Simulation summary

We ran PET-OMAD-S (machine-learned potential) on CN3Ti4 (P4/mmm, #123) (uniaxial strain ε = -2% along [001]) and found that its mean atomic volume is 9 Å³/atom.
We ran rev-vdW-DF2 on PbZrNAs (P3m1) (at 1 GPa) and found that its mean atomic volume is 22 Å³/atom.
When HfN3Ti2 (C2/m, #12) is calculated with DFT-PBE, the mean atomic volume is 10 Å³/atom.
When BiLi6P (P-6m2, #187) is calculated with DFT-PBEsol, the mean atomic volume is 18 Å³/atom.
When B2 BrCs is calculated with TPSS, the mean atomic volume is 42 Å³/atom.
When NiAgAl3 (P3m1) (+3.6% biaxial strain in the (0001) plane) is calculated with r2SCAN+rVV10, the mean atomic volume is 16 Å³/atom.
When HfTiSe4 (Pc) is calculated with DFT-PBEsol, the mean atomic volume is 22 Å³/atom.
We ran DFT-r2SCAN on GaMgO4Sc (R3m, #160) (+1.5% (0001) biaxial strain) and found that its mean atomic volume is 11 Å³/atom.
When C5Ta2V3 (P-6m2, #187) is calculated with DFT-PBEsol, the mean atomic volume is 10 Å³/atom.
We ran PET-MAD-S 1.6 (machine-learned potential) on Ta3WC4 (C2/c) (+1.6% uniaxial strain along [100]) and found that its mean atomic volume is 11 Å³/atom.
We ran DFT-PBEsol on O2SeSnTi (Pmm2, #25) and found that its mean atomic volume is 17 Å³/atom.
When Co4Cu3Al7 (P3m1) (-0.8% uniaxial strain along [11-20]) is calculated with DFT-PBE, the mean atomic volume is 13 Å³/atom.
When orthorhombic SiSe2 (Ibam) is calculated with PBEsol+D3, the mean atomic volume is 26 Å³/atom. In experiments on SiSe2 (Ibam), the volume is 28.25 Å³/atom (diffraction).
When γ-AlTi is calculated with SevenNet-l3i5 (machine-learned potential), the mean atomic volume is 16 Å³/atom.
We ran DFT (LDA) on AlCuF4 (Cmmm, #65) and found that its mean atomic volume is 11 Å³/atom.
When AlAsGaSb (P3m1, #156) (-1.5% (0001) biaxial strain) is calculated with DFT-PBE, the mean atomic volume is 26 Å³/atom.
We ran DFT-r2SCAN on Ba2PbSn3O9 (P4/mmm) (+3% uniaxial strain along [100]) and found that its mean atomic volume is 14 Å³/atom.
We ran DFT-PBE on O9Ru2SnSr3 (Cmmm, #65) (-0.75% (001) biaxial strain) and found that its mean atomic volume is 13 Å³/atom.
When CdO10Si4Zn (Amm2, #38) is calculated with DFT-PBEsol, the mean atomic volume is 10 Å³/atom.
When O6Sn2TiZr (Pmm2, #25) (uniaxial strain ε = -3% along [010]) is calculated with DFT-PBEsol, the mean atomic volume is 14 Å³/atom.
When ordered Zr0.5Ti0.5O2 (R-3m, #166) is calculated with PET-OMAD-S (machine-learned potential), the mean atomic volume is 10 Å³/atom.
We ran DFT-PBEsol on rutile IrO2 and found that its mean atomic volume is 10 Å³/atom. Experimentally, it has a volume of 10.68 Å³/atom (diffraction).
When ordered MnGa0.5Al0.5 (Pmmm, #47) (spin-unpolarized) is calculated with DFT-PBE, the mean atomic volume is 12 Å³/atom.
We ran TPSS on FPSrZn (P4/nmm, #129) and found that its mean atomic volume is 18 Å³/atom. Measurements on it find a volume of 18.31 Å³/atom (diffraction).
We ran rigid-ion Morse (force field) on O4SiZr (F-43m, #216) (under 5 GPa pressure) and found that its mean atomic volume is 23 Å³/atom. In experiments on O4SiZr (I41/amd) at ambient pressure, the volume is 10.88 Å³/atom (diffraction).
We ran MACE-MPA-0+D3(BJ) (machine-learned potential) on wurtzite GaSb (P63mc) and found that its mean atomic volume is 29 Å³/atom.
When awaruite (FeNi3) is calculated with DFT-PBEsol, the mean atomic volume is 11 Å³/atom. Measurements on FeNi3 (Pm-3m) find a volume of 11.14 Å³/atom (diffraction).
We ran SevenNet-0 (machine-learned potential) on Ba2OTe (P3m1, #156) (under 4.5 GPa pressure) and found that its mean atomic volume is 35 Å³/atom. In the lab, Ba2OTe (P4/nmm) at ambient pressure shows a volume of 31.49 Å³/atom (200 K, diffraction).
When AgCu3Pd2Sn2 (R3m, #160) is calculated with MACE-MPA-0 (machine-learned potential), the mean atomic volume is 16 Å³/atom.
When InLu2N4Sc (I-4m2, #119) (-1.5% (110) biaxial strain) is calculated with DFT-PBEsol, the mean atomic volume is 12 Å³/atom.
We ran PET-OMat-S (machine-learned potential) on CuNi (Cmmm, #65) and found that its mean atomic volume is 11 Å³/atom.
We ran DFT-PBEsol on Sn2Si7C (P1) (-1.2% biaxial strain in the (001) plane) (remark: doubtful: it relaxed to a cell whose proportions differ from the given one's by over 8%) and found that its mean atomic volume is 20 Å³/atom.